Simulation summary

Sr3LaScN4 (P-1) by r²SCAN => theoretical band-gap energy 1.42 eV
Co$_2$MnSiO$_6$ (P-1, No. 2) by r2SCAN+U => theoretical band-gap energy 0.85 eV
NaCu$_2$O$_2$ (Pnma, No. 62) by r2SCAN+U => theoretical band-gap energy 1.45 eV [experiment: optical gap 2.25 eV (for light polarised along the Cu²⁺ chains, between 7 and 300 K, by spectroscopic ellipsometry, on a single crystal)]
rubidium lead trichloride (R3m, No. 160) by r2SCAN+rVV10 => theoretical band-gap energy 2.50 eV
spinel MnCr2S4 (Fd-3m) by HSE => theoretical band-gap energy 2.20 eV
ThAg$_2$P$_2$ (P-3m1, No. 164) by HSE => theoretical band-gap energy 1.40 eV
Ca3CuOsO6 (R-3c) by r²SCAN => theoretical band-gap energy 0.91 eV
RbLiC$_2$ (P4/nmm, No. 129) by HSE => theoretical band-gap energy 5.27 eV
Al$_2$BN$_3$ (P2$_1$, No. 4), spin-restricted by r²SCAN => theoretical band-gap energy 2.72 eV
Mn3NiSi (P213) by r²SCAN => theoretical band-gap energy 0.00 eV
BiGaO3 (Cm) by HSE => theoretical band-gap energy 3.17 eV
Al2SiO5 (Pbam) by HSE => theoretical band-gap energy 6.53 eV [experiment: Al2SiO5 (Pnma): band gap 9.1 eV (single crystal, XPS valence edge plus core-level electron energy loss onset)]
Ca$_2$SnN$_2$ (Cmce, No. 64) by r²SCAN => theoretical band-gap energy 0.00 eV
Th$_3$Ga$_2$S$_2$ (Immm, No. 71) by HSE => theoretical band-gap energy 0.00 eV
Y2Fe2GaGe3 (Amm2) by r²SCAN => theoretical band-gap energy 0.00 eV
W$_2$Mo$_2$Mn$_3$ (P6/mmm, No. 191) by GGA-PBEsol => theoretical band-gap energy 0.00 eV